DFT results

Crystal	Symmetry	Case	experiment	Functional	Mean atomic volume [Å3/atom]
Li2ScInO4	I-4m2	-	-	DFT-PBE	11.0
Cs₂K₂Mn₃O₅	P1̄	-	-	PBE+U	19.5
SbP₂	P2₁/m	-	-	DFT (LDA)	20.0
SnCSi₆	P4̄2m	-	-	DFT-PBE	19.0
SnGeSi2O8	Pmmm	-	-	DFT (LDA)	9.1
Ag	Fm3̄m	-	volume = 17.06 Å³/atom (diffraction)	DFT-PBEsol	16.6
AgAuCuSn	P3m1	-2% equibiaxial strain in (0001)	-	PET-OMAD-S (machine-learned potential)	18.7
In₂PAs	Cm	ε_[100] = +1%, uniaxial	-	DFT (LDA)	26.4
Zn₃S₂Te	I4̄m2	-	-	PET-OMAD-S (machine-learned potential)	21.9
Rb₂CuSbCl₆	P3̄m1	-	-	PBE+D4	28.1
Pd₂AuAg	C2/m	10 GPa	-	EAM (force field)	14.9
Ti₄CP	I4̄m2	-	-	SevenNet-l3i5 (machine-learned potential)	15.1
Al3AsSb2	I-4m2	-	-	r2SCAN+D3(BJ)	26.8
spinel Co₂SiO₄	-	12 GPa	Co2SiO4 (Pnma) at ambient pressure: volume = 10.56 Å³/atom (300 K, diffraction)	rigid-ion Morse (force field)	9.1
LaZnSn	Ima2	-	-	DFT-PBEsol	25.1
Ge₃Si₂C	P3m1	+1% equibiaxial strain in (112̄0)	-	PET-OMat-S (machine-learned potential)	18.9
BN	F-43m	+1.5% uniaxial strain along [111]	unstrained BN (F-43m): volume = 5.91 Å³/atom (diffraction)	PBE+D4	5.9
MoTaSi₂	R3̄m	-	-	PET-MAD-S 1.6 (machine-learned potential)	16.2
CdMn₂O₃	C2/m	non-spin-polarized	-	DFT-PBEsol	10.1
γ-Y2Si2O7	P21/c	-	Y2Si2O7 (C2/m): volume = 12.92 Å³/atom (280 K, diffraction)	MACE-MPA-0 (machine-learned potential)	13.3
Cd₅S₄Se	R3m	+0.8% equibiaxial strain in (101̄0)	-	SevenNet-l3i5 (machine-learned potential)	27.1
SnSi5	I-4m2	-1.2% uniaxial strain along [100]	-	GFN1-xTB (tight binding)	23.3
Hf2S3O	P21	-1.2% biaxial strain in the (001) plane	-	PET-MAD-S 1.6 (machine-learned potential)	18.5
rock-salt YP	Fm-3m	-	volume = 22.57 Å³/atom (diffraction)	DFT-PBE	22.8